1. Pb₃Si₁₃ [No. 160]: PET-OMat-S (machine-learned potential) shear modulus (Hill average) 34.91 GPa, Young's modulus (Hill average) 88.57 GPa, elastic constant C11 113.1 GPa, elastic constant C12 37.91 GPa, elastic constant C13 35.56 GPa, elastic constant C33 130.3 GPa
2. wurtzite-derived Mg2SbN3 [Cmc21]: PET-OMat-S+D3(BJ) (machine-learned potential) shear modulus (Hill average) 60.81 GPa, Young's modulus (Hill average) 155.7 GPa, Poisson's ratio (Hill average) 0.280, longitudinal speed of sound in a polycrystal 6.765 km/s, transverse speed of sound in a polycrystal 3.739 km/s, elastic Debye temperature 520.7 K
3. MgSbSe₂I [No. 12]: PET-OMAD-S (machine-learned potential) shear modulus (Hill average) 19.20 GPa, Young's modulus (Hill average) 48.11 GPa, Poisson's ratio (Hill average) 0.253, longitudinal speed of sound in a polycrystal 3.298 km/s, transverse speed of sound in a polycrystal 1.896 km/s, elastic Debye temperature 209.5 K
4. Zr₂TiCrN₄ [No. 74]: SevenNet-l3i5 (machine-learned potential) shear modulus (Hill average) 78.27 GPa, Young's modulus (Hill average) 209.9 GPa, Poisson's ratio (Hill average) 0.341, longitudinal speed of sound in a polycrystal 7.052 km/s, transverse speed of sound in a polycrystal 3.464 km/s, elastic Debye temperature 524.5 K
5. Ga₂Al₄P₃As₃ [No. 156]: MACE-MPA-0 (machine-learned potential) shear modulus (Hill average) 37.26 GPa, Young's modulus (Hill average) 97.34 GPa, elastic constant C11 133.2 GPa, elastic constant C12 64.30 GPa, elastic constant C13 47.38 GPa, elastic constant C33 170.3 GPa
6. CoNi4Ru2Al4 [P3m1]: PET-OMat-S (machine-learned potential) shear modulus (Hill average) 48.39 GPa, Young's modulus (Hill average) 132.2 GPa, elastic constant C11 258.6 GPa, elastic constant C12 145.1 GPa, elastic constant C13 101.2 GPa, elastic constant C33 270.4 GPa
7. V2MoSi2 [P4/mbm]: PET-OMat-S (machine-learned potential) shear modulus (Hill average) 104.5 GPa, Young's modulus (Hill average) 266.0 GPa, elastic constant C11 340.2 GPa, elastic constant C12 161.5 GPa, elastic constant C13 128.7 GPa, elastic constant C33 259.4 GPa
8. KTl₃I₄ [No. 65]: SevenNet-0 (machine-learned potential) shear modulus (Hill average) 3.11 GPa, Young's modulus (Hill average) 8.63 GPa, Poisson's ratio (Hill average) 0.389, longitudinal speed of sound in a polycrystal 1.802 km/s, transverse speed of sound in a polycrystal 0.768 km/s, elastic Debye temperature 72.29 K
9. FePt₃Ni₂ [No. 65]: EAM (force field) shear modulus (Hill average) 55.11 GPa, Young's modulus (Hill average) 152.2 GPa, Poisson's ratio (Hill average) 0.381, longitudinal speed of sound in a polycrystal 4.155 km/s, transverse speed of sound in a polycrystal 1.825 km/s, elastic Debye temperature 263.0 K
10. Zr6CrSb2 [P-62m]: PET-OMat-S (machine-learned potential) shear modulus (Hill average) 46.27 GPa, Young's modulus (Hill average) 120.7 GPa, elastic constant C11 160.3 GPa, elastic constant C12 85.04 GPa, elastic constant C13 73.78 GPa, elastic constant C33 141.4 GPa
11. MnCu2B4 [Immm]: DFT-PBEsol shear modulus (Hill average) 81.69 GPa, Young's modulus (Hill average) 216.8 GPa, Poisson's ratio (Hill average) 0.327, longitudinal speed of sound in a polycrystal 6.973 km/s, transverse speed of sound in a polycrystal 3.537 km/s, elastic Debye temperature 585.7 K
12. KAg₂PCl₆ [No. 146]: PET-MAD-S 1.6 (machine-learned potential) shear modulus (Hill average) 1.75 GPa, Young's modulus (Hill average) 4.92 GPa, elastic constant C11 13.00 GPa, elastic constant C12 7.98 GPa, elastic constant C13 7.02 GPa, elastic constant C33 9.07 GPa
13. ScTiNi2 [P4/mmm]: PET-OMat-S (machine-learned potential) shear modulus (Hill average) 42.04 GPa, Young's modulus (Hill average) 113.1 GPa, elastic constant C11 170.0 GPa, elastic constant C12 100.7 GPa, elastic constant C13 95.82 GPa, elastic constant C33 175.7 GPa
14. LaRhGa₄Si₂ [No. 123]: PET-MAD-S 1.6 (machine-learned potential) shear modulus (Hill average) 45.97 GPa, Young's modulus (Hill average) 118.8 GPa, elastic constant C11 154.4 GPa, elastic constant C12 62.00 GPa, elastic constant C13 69.25 GPa, elastic constant C33 146.9 GPa
15. CdGeBr₄ [No. 12]: rev-vdW-DF2 shear modulus (Hill average) 9.16 GPa, Young's modulus (Hill average) 23.64 GPa, Poisson's ratio (Hill average) 0.291
16. Hf6CuTeSe [P-6]: SevenNet-l3i5 (machine-learned potential) shear modulus (Hill average) 35.43 GPa, Young's modulus (Hill average) 95.54 GPa, elastic constant C11 138.8 GPa, elastic constant C12 84.69 GPa, elastic constant C13 88.94 GPa, elastic constant C33 142.4 GPa
17. In4Al2NAs5 [P3m1]: DFT-r2SCAN shear modulus (Hill average) 31.49 GPa, Young's modulus (Hill average) 81.87 GPa, elastic constant C11 109.2 GPa, elastic constant C12 48.73 GPa, elastic constant C13 38.75 GPa, elastic constant C33 145.8 GPa
18. orthorhombic chromium(II) iodide: r2SCAN+D3(BJ) shear modulus (Hill average) 10.06 GPa, Young's modulus (Hill average) 25.16 GPa, largest spin moment on one atom 3.845 μB, Poisson's ratio (Hill average) 0.251; vs lab value: ordered moment = 2.95 μB (for Cr, 8 K, time-of-flight neutron powder diffraction)
19. La₂CoIr₃B₄C₂ [No. 132]: MACE-MPA-0 (machine-learned potential) shear modulus (Hill average) 66.07 GPa, Young's modulus (Hill average) 176.4 GPa, highest zone-centre vibration of the computed cell 1151 cm⁻¹, energy relative to the C222 order -1.660 meV/atom, Poisson's ratio (Hill average) 0.335, longitudinal speed of sound in a polycrystal 5.010 km/s
20. carbon diselenide [No. 136]: optB88-vdW shear modulus (Hill average) 1.95 GPa, Young's modulus (Hill average) 5.33 GPa, elastic constant C11 6.98 GPa, elastic constant C12 5.92 GPa, elastic constant C13 6.31 GPa
21. WMo₂CrC₄ [No. 8]: SevenNet-l3i5 (machine-learned potential) shear modulus (Hill average) 152.9 GPa, Young's modulus (Hill average) 400.6 GPa, highest zone-centre vibration of the computed cell 745.3 cm⁻¹, energy relative to the Pmm2 order with 44% unlike pairs -4.300 meV/atom, Poisson's ratio (Hill average) 0.310, longitudinal speed of sound in a polycrystal 7.521 km/s
22. BeHgPbSe₄ [No. 39]: MACE-MPA-0 (machine-learned potential) shear modulus (Hill average) 8.81 GPa, Young's modulus (Hill average) 23.10 GPa, highest zone-centre vibration of the computed cell 514.4 cm⁻¹, energy relative to the I-4 order 26.66 meV/atom, Poisson's ratio (Hill average) 0.311, longitudinal speed of sound in a polycrystal 2.287 km/s
23. Co3Cu [P63/mmc]: PET-OMat-S (machine-learned potential) shear modulus (Hill average) 85.49 GPa, Young's modulus (Hill average) 223.2 GPa, elastic constant C11 311.1 GPa, elastic constant C12 145.9 GPa, elastic constant C13 110.2 GPa, elastic constant C33 367.9 GPa
24. InGa₃BSb₅ [No. 160]: PET-MAD-S 1.6 (machine-learned potential) shear modulus (Hill average) 30.51 GPa, Young's modulus (Hill average) 76.58 GPa, elastic constant C11 92.63 GPa, elastic constant C12 29.66 GPa, elastic constant C13 27.54 GPa, elastic constant C33 116.2 GPa
25. Fe₅Pt₄Ni [No. 123]: EAM (force field) shear modulus (Hill average) 52.76 GPa, Young's modulus (Hill average) 145.1 GPa, elastic constant C11 291.5 GPa, elastic constant C12 135.8 GPa, elastic constant C13 181.6 GPa, elastic constant C33 194.3 GPa
26. iron diboride [No. 191], in the unit cell of TaB₂: PET-OMat-S (machine-learned potential) shear modulus (Hill average) 37.65 GPa, Young's modulus (Hill average) 101.0 GPa, elastic constant C11 356.9 GPa, elastic constant C12 149.4 GPa, elastic constant C13 82.40 GPa, elastic constant C33 59.66 GPa
27. GdCu₂Al₃ [No. 191]: PET-OMat-S (machine-learned potential) shear modulus (Hill average) 63.82 GPa, Young's modulus (Hill average) 155.8 GPa, elastic constant C11 162.6 GPa, elastic constant C12 48.79 GPa, elastic constant C13 56.38 GPa, elastic constant C33 190.5 GPa
28. V3Fe4Ga [Pmmm]: MACE-MPA-0 (machine-learned potential) shear modulus (Hill average) 77.50 GPa, Young's modulus (Hill average) 200.8 GPa, Poisson's ratio (Hill average) 0.295, longitudinal speed of sound in a polycrystal 5.853 km/s, transverse speed of sound in a polycrystal 3.154 km/s, elastic Debye temperature 459.4 K
29. cadmium metasilicate [No. 167], in the unit cell of ZnSiO₃: DFT-PBEsol shear modulus (Hill average) 83.30 GPa, Young's modulus (Hill average) 232.1 GPa, Poisson's ratio (Hill average) 0.393, longitudinal speed of sound in a polycrystal 7.977 km/s, transverse speed of sound in a polycrystal 3.350 km/s, elastic Debye temperature 554.1 K
30. MnCo2Pd9 [P4/mmm], on the lattice of MnCo2Ni9: PET-OMat-S (machine-learned potential) shear modulus (Hill average) 202.3 GPa, Young's modulus (Hill average) 552.7 GPa, elastic constant C11 827.1 GPa, elastic constant C12 619.4 GPa, elastic constant C13 614.4 GPa, elastic constant C33 829.8 GPa
31. Sr2CdAl7 [P-4m2]: MACE-MPA-0 (machine-learned potential) shear modulus (Hill average) 28.81 GPa, Young's modulus (Hill average) 72.92 GPa, elastic constant C11 87.07 GPa, elastic constant C12 23.40 GPa, elastic constant C13 38.37 GPa, elastic constant C33 96.29 GPa
32. BaSrAg₂BiSb [No. 44]: SevenNet-0 (machine-learned potential) shear modulus (Hill average) 14.63 GPa, Young's modulus (Hill average) 38.65 GPa, Poisson's ratio (Hill average) 0.321, longitudinal speed of sound in a polycrystal 2.881 km/s, transverse speed of sound in a polycrystal 1.481 km/s, elastic Debye temperature 155.5 K